Simulation summary

Crystal  Symmetry  System  Theory  Remark  Highest-frequency Γ mode without LO–TO splitting [cm^-1]  measured
antifluorite Mg2Si  -  under biaxial strain of -2% in the (111) plane  PBEsol+D3(BJ)  without LO-TO splitting  324  unstrained Mg2Si (Fm-3m): highest zone-centre phonon 266.9 cm⁻¹ (300 K, infrared-active TO mode)
orthorhombic IrCuIn2  Pmmm  -  GGA-PBEsol  without LO-TO splitting  207  -
hexagonal Nb2PbC  P63/mmc  -  PET-OMat-S (machine-learned potential)  without LO-TO splitting  596  -
Li2CsCl3  Immm  on the lattice of Li2TlCl3  HSE  without LO-TO splitting  365  -
trigonal Sc2H2ClBr3  P3m1  -  HSE06+D3  without LO-TO splitting  1129  -
TiMo2AlC2  P63/mmc  -  PET-MAD-S 1.6 (machine-learned potential)  without LO-TO splitting  647  highest zone-centre phonon 704.2 cm⁻¹ (powder, Raman)
alpha-Ti  P63/mmc  shear strain of +3% between the [11-20] and [1-100] directions  GFN1-xTB (tight binding)  without LO-TO splitting  303  -
rhombohedral NaBe4P3  R-3m  -  GGA-PBEsol  without LO-TO splitting  683  -
trigonal Ca2Au2AsSb  P3m1  -  PET-MAD-S 1.6 (machine-learned potential)  without LO-TO splitting  207  -
cubic Hf4N  Pm-3m  -  GGA-PBEsol  without LO-TO splitting  510  -
HfZrS2Se2  Cm  +3% uniaxial strain along [010], other dimensions held  r2SCAN+D3(BJ)  without LO-TO splitting  300  -
orthorhombic Zn2PN3  Cmc21  -  r²SCAN  without LO-TO splitting  991  -
beta-V2O5  P21/m  uniaxial ε_[100] = +2.4%, ε⊥ = 0  rVV10  without LO-TO splitting  1042  unstrained V2O5 (P21/m): highest zone-centre phonon 1017 cm⁻¹ (powder, Raman spectroscopy)
scheelite-type PbMoO4  -  under 3 GPa  r²SCAN  without LO-TO splitting  890  PbMoO4 (tetragonal wulfenite, I41/a) at ambient pressure: highest zone-centre phonon 876 cm⁻¹ (powder, Raman spectroscopy)
rhombohedral VPbO2  R-3m  uniaxially strained by -2% along [11-20]  GGA-PBEsol  without LO-TO splitting  485  -
scheelite-type SrMoO4  I41/a  +4.5% biaxial strain in the (100) plane  GGA-PBEsol  without LO-TO splitting  882  unstrained SrMoO4 (I41/a): highest zone-centre phonon 887 cm⁻¹ (powder, Raman)